Computed values

According to r2SCAN+rVV10, ordered In0.75Al0.25N (space group #8) has an average volume per atom of 14 Å³ per atom.

At the DFT-PBEsol level, La4AuIn (space group P4/mmm) shows an average volume per atom of 29 Å³ per atom.

At the DFT-r2SCAN level, MnGeO4 (space group P21/c) shows an average volume per atom of 9 Å³ per atom.

According to r2SCAN+rVV10, MgSb2 (space group #96) has an average volume per atom of 30 Å³ per atom.

At the r2SCAN+rVV10 level, HfTeS (space group P2/m) shows an average volume per atom of 27 Å³ per atom.

According to DFT-r2SCAN, Cs2CdTiMo4O16 (space group #2) has an average volume per atom of 20 Å³ per atom.

At the DFT-r2SCAN level, Heusler Fe2TiGe shows an average volume per atom of 12 Å³ per atom.

According to DFT-r2SCAN, LuCu6Ta7O22 (space group #5) has an average volume per atom of 12 Å³ per atom.

According to DFT-r2SCAN, MgAl2S4 (space group #82) has an average volume per atom of 22 Å³ per atom. In the lab, MgAl2S4 (Pnma) shows a volume of 19.10 Å³/atom (diffraction).

According to DFT-r2SCAN, Ti4V3Co (space group #229) has an average volume per atom of 15 Å³ per atom.

According to DFT-HSE06, CsScBr4 (space group #62) has an average volume per atom of 44 Å³ per atom.

According to DFT-r2SCAN, AlSi2C2N (space group P3m1) has an average volume per atom of 10 Å³ per atom.

According to DFT-r2SCAN, PaPtGa (space group #216) has an average volume per atom of 23 Å³ per atom.

At the HSE06+D3 level, SbSiSe3 (space group #14) shows an average volume per atom of 24 Å³ per atom.

At the r2SCAN+rVV10 level, Sr3ThTl2Pb6 (space group #164) shows an average volume per atom of 33 Å³ per atom.

According to DFT-HSE06, Ti3GeO8 (space group #3) has an average volume per atom of 10 Å³ per atom.

At the r2SCAN+U level, Fe3RuO6 (space group R3) shows an average volume per atom of 10 Å³ per atom.

At the DFT-HSE06 level, LaNdAl2O6 (space group #155) shows an average volume per atom of 11 Å³ per atom.

At the DFT-r2SCAN level, In5B6Se6 (space group #2) shows an average volume per atom of 30 Å³ per atom.

According to DFT-r2SCAN, KV4O10F (space group #8) has an average volume per atom of 15 Å³ per atom.

At the DFT-r2SCAN level, RaHg (space group #63) shows an average volume per atom of 41 Å³ per atom.

According to DFT-r2SCAN, BeSiSb2 (space group #33) has an average volume per atom of 25 Å³ per atom.

At the DFT-r2SCAN level, Si7C8P (space group F-43m) shows an average volume per atom of 10 Å³ per atom.

At the optB86b-vdW level, Re2B (space group #194) shows an average volume per atom of 12 Å³ per atom.

According to r2SCAN+rVV10, RbBa2GaTe4 (space group #62) has an average volume per atom of 38 Å³ per atom.

At the r2SCAN+U level, CoO(OH) (space group #62) shows an average volume per atom of 7 Å³ per atom. In the lab, CoO(OH) (P63/mmc) shows a volume of 7.77 Å³/atom (diffraction).

At the DFT-r2SCAN level, Fe2Ga5Ge (space group #2) shows an average volume per atom of 17 Å³ per atom.

At the r2SCAN+rVV10 level, Ba3SiTe5 (space group #62) shows an average volume per atom of 37 Å³ per atom.

At the DFT-r2SCAN level, W4FeB4 (space group Amm2) shows an average volume per atom of 10 Å³ per atom.

According to DFT-r2SCAN, Cd2ZnS3 (space group #44) has an average volume per atom of 23 Å³ per atom.

At the DFT-r2SCAN level, ordered Mg0.2Zn0.8O (space group #156) shows an average volume per atom of 12 Å³ per atom.

At the DFT-r2SCAN level, Li3Mg2In3 (space group P-4m2) shows an average volume per atom of 20 Å³ per atom.